First-principles data

AgTaO3 (Pnn2) by DFT-HSE06 => calculated minimum direct energy gap 2.83 eV
Rb2Mg3Mo6O16 (P-3m1) by DFT-r2SCAN => strongest IR peak position 401 cm-1, IR intensity of the strongest mode 5271 km/mol per formula unit, total integrated infrared absorption intensity per unit volume 50.96 km/mol per Å³, strength of the most intense infrared absorption line normalised to the summed strength of all lines 29 %, maximum zone-center phonon frequency without the nonanalytic correction 822 cm-1
Mn$_2$Os$_3$Si (Immm, no. 71), (010)-oriented surface by RPBE (remark: on (010), next to Mn, Os and Si) => activation barrier E$_a$ for dissociating gaseous N$_2$ on the surface, calculated with the RPBE functional 1.21 eV, RPBE energy barrier for N$_2$ dissociation from the molecularly adsorbed state 1.62 eV, E$_{TS}$ for N$_2$ dissociation in RPBE 1.21 eV, final-state energy E$_{FS}$ for N$_2$ dissociation (adjacent fragments, RPBE) -0.89 eV
Y2BiO2 (I4/mmm) by r2SCAN+rVV10 => magnetic moment per atom 0.0 μB/atom
RbIO$_3$ (rubidium iodate) (R3m, no. 160) by DFT-HSE06 => calculated energy band gap 4.0 eV [experiment: optical gap = 4.0 eV (at an unstated temperature)]
ordered In$_{0.875}$Al$_{0.125}$As (F$\bar{4}$3m, no. 216) by r2SCAN+rVV10 => E$_f$ -0.4 eV atom⁻¹
BaIr$_2$In$_9$ (P6/mmm, no. 191) by DFT-r2SCAN => crystal density 8.65 g/cm³, ΔE vs. competing phases -14 meV atom⁻¹, cohesive energy per atom 3.55 eV atom⁻¹, density of states at the Fermi level 0.16 per eV per atom
TiV$_9$O$_{25}$ (P1, no. 1) by r2SCAN+U => cell volume per atom 13 Å³/atom
Ca$_2$GaSbO$_6$ (P2$_1$/c, no. 14), gallium-on-antimony antisite defect by r2SCAN+rVV10, against HSE06's band edges => deepest defect energy level (above the VBM or below the CBM, whichever is closer) 1.59 eV
Cs2PtGe2 (Cmcm), (110) surface by r2SCAN+rVV10 => γ$_{surf}$ 0.3 J/m^2
BaCa$_4$Pt$_2$In (C2/m, no. 12) by DFT-r2SCAN => B$_0$ 36 GPa
Sr$_2$GeAs$_2$ (Pmc2$_1$, no. 26) by r2SCANh => calculated energy band gap 0.0 eV
V3O5 (P2/c) by r2SCAN+U => largest site-resolved magnetic moment 1.53 Bohr magnetons, magnetization 0.71 T, energy of the lowest non-ferromagnetic order relative to the ferromagnetic state 9 meV per magnetic atom [experiment: ordered moment = 0.67 μB (for V, 1.5 K, neutron powder diffraction)]
Ba2AlTaO6 (Fm-3m) by r2SCAN+rVV10 => E$_f$ -3.4 eV atom⁻¹
ThTcGaH$_2$ (Cmcm, no. 63), (112)-oriented surface by RPBE => ΔE$_{ads}$(NH) at the RPBE level -0.35 eV, ΔE$_{ads}$(NH$_2$) at the RPBE level -0.74 eV, E$_{ads}$(NH) − E$_{ads}$(NH$_2$) (RPBE) 0.38 eV
NiCu$_3$ (Pm$\bar{3}$m, no. 221), (111)-oriented surface by DFT-r2SCAN (remark: on (111), nearest to Ni) => r2SCAN activation energy for dissociation of adsorbed H$_2$S 0.23 eV, E$_{ads}$(dissociated H$_2$S, adjacent fragments, r2SCAN) -1.61 eV, H$_2$S dissociation TS energy (r2SCAN) -0.58 eV
CoCu$_2$In$_3$ (Cmmm, no. 65), (110)-oriented surface by DFT-r2SCAN => γ$_{surf}$ 1.1 J/m^2
LiCa$_2$IBr$_2$ClF (P$\bar{1}$, no. 2) by r2SCAN+rVV10 => ΔE vs. competing phases 93 meV atom⁻¹
Zn$_{15}$Al (P$\bar{6}$m2, no. 187) by r2SCAN+rVV10 => B$_0$ 86 GPa
Li8MgNi (P4mm), (110) surface by DFT-r2SCAN => γ$_{surf}$ 0.6 J/m^2
NaFe$_4$As$_2$ (P4$_2$/mnm, no. 136) by r2SCAN, with faces that a learned potential relaxed and DFT didn't => energy of formation of a 5 nm nanocrystal based on surface slabs optimised with an ML potential instead of DFT 0.031 eV atom⁻¹
Mn$_4$GeSe$_8$ (F$\bar{4}$3m, no. 216) by DFT-r2SCAN => largest site-resolved magnetic moment 3.81 Bohr magnetons, magnetization 0.60 T, modulus of the electron spin polarization P(E$_F$) 66 %, energy of the lowest non-ferromagnetic order relative to the ferromagnetic state 35 meV per magnetic atom
GeS (germanium monosulfide) (P31c, no. 159) by optB86b-vdW => cell volume per atom 22 Å³/atom [experiment: GeS (Pnma): volume = 20.48 Å³/atom (diffraction)]
ScTi$_5$C$_4$N$_2$ (Pmmm, no. 47) by DFT-r2SCAN => magnetic moment per atom 0.0 μB/atom
stannite-type CuZn$_2$GaS$_4$ by DFT-HSE06 => magnetic moment per atom 0.0 μB/atom
YRu$_2$As$_2$ (I4/mmm, no. 139), (103)-oriented surface by DFT-r2SCAN => vacuum work function 4.2 eV
RbHf$_3$N$_4$ (P6$_3$mc, no. 186), (0001)-oriented surface by DFT-PBEsol => γ$_{surf}$ 0.4 J/m^2
Sc6Hf2Zr (Amm2), (104) surface by DFT-PBEsol => γ$_{surf}$ 1.6 J/m^2
Ac$_5$Si$_4$ (P6/mmm, no. 191) by DFT-r2SCAN => cell volume per atom 31 Å³/atom
Ba$_4$Ag$_4$In$_{16}$H (Pmm2, no. 25), nonmagnetic calculation by DFT-r2SCAN => crystal density 7.10 g/cm³, cohesive energy per atom 2.75 eV atom⁻¹, density of states at the Fermi level 0.392 per eV per atom
La$_2$(CO$_3$)$_3$ (R$\bar{3}$c, no. 167) by DFT-HSE06 => magnetic moment per atom 0.0 μB/atom
GdSc$_{22}$TiTe$_{12}$S$_{24}$ (Pm, no. 6) by r2SCAN+rVV10 (remark: the magnetic order is undecided) => largest site-resolved magnetic moment 6.95 Bohr magnetons, magnetization 0.06 T, energy of the lowest non-ferromagnetic order relative to the ferromagnetic state 0.0 meV per magnetic atom